Calculated properties

| formula | space group | system | functional | remark | result | measured |
|---|---|---|---|---|---|---|
| iridium trisilicide (IrSi$_3$) | P6$_3$mc, No. 186 | - | HSEsol | - | E$_{form}$ 0.04 eV/atom | - |
| rock-salt NaF | Fm-3m | on the r2SCAN+rVV10 structure | DFT (r2SCAN) | of the electrons alone, at long wavelengths | refractive index (RI) 1.35; birefringence Δn 0.000 | refractive index 1.3255 (at 589 nm, 293 K) |
| CsCl-type thallium chloride | - | geometry: r2SCAN-rVV10 | DD-r²SCANH with spin-orbit coupling | - | calculated E$_g$^dir 3.22 eV | smallest direct gap 3.41 eV (CsCl structure, 4.2 K, X6+ to X6-) |
| LiNO3 | R-3c | - | HSEsol | - | lattice parameter along the a axis 4.644 Å; c-axis lattice parameter 14.902 Å | a = 4.692, c = 15.215 Å (single crystal, single-crystal X-ray diffraction) |
| heazlewoodite (nickel subsulfide) | - | - | B3LYP | - | E$_{form}$ -0.35 eV/atom | formation enthalpy -203 kJ/mol (trigonal, 298 K) |
| stannite-type copper cobalt tin sulfide | - | - | BEEF-vdW | - | V/N 20.2 Å³ per atom | volume 19.63 Å³/atom (diffraction) |
| zinc-blende ZnS | F-43m | - | revPBE+D3 | - | bulk modulus 78 GPa | bulk modulus 77.1 GPa (sphalerite, 298 K, adiabatic) |
| europium hexaboride (EuB$_6$) | Pm$\bar{3}$m, No. 221 | - | vdW-DF-cx | - | C$_{33}$ 442 GPa; C$_{44}$ 61.7 GPa; C$_{66}$ 61.7 GPa | C44 60 GPa (single crystal, 200 K, ultrasonic) |
| BaLa$_2$ZnO$_5$ | I4/mcm, No. 140 | - | HSE06+D3 | - | clamped-ion dielectric permittivity ε(∞) 4.20 | - |
| NaCl-type gadolinium nitride | - | - | PBE0 | - | calculated E$_g$ 0.58 eV | GdN (Fm-3m): band gap 0.95 eV (film, 95 nm, optical absorption) |
| pyrite-type PtSb2 | Pa-3 | - | DFT (r2SCAN) | - | lattice parameter along the a axis 6.506 Å | a = 6.44 Å (pyrite type) |
| Cs2MgSn3Se8 | P212121 | - | DFT-PBEsol | - | E$_{form}$ -0.72 eV/atom | - |
| Ni2TiIn | Fm-3m | - | DFT (r2SCAN) | - | V/N 13.9 Å³ per atom | - |
| NaInSe$_2$ | R$\bar{3}$m, No. 166 | - | revTPSS | - | lattice parameter along the a axis 3.986 Å; c-axis lattice parameter 21.046 Å | a = 3.972, c = 20.89 Å (CsCl2I type) |
| Mg$_3$Al$_2$Si$_3$O$_{12}$ garnet | - | - | B3LYP | - | calculated E$_g$^dir 7.39 eV | band gap 8.7 eV (pyrope, 300 K, normal-incidence specular reflectance) |
| α-diniobium carbide | Pnma, No. 62 | - | HSE06+D3 | - | E$_{form}$ -0.66 eV/atom | Nb2C (α, orthorhombic): formation enthalpy -186.3 kJ/mol |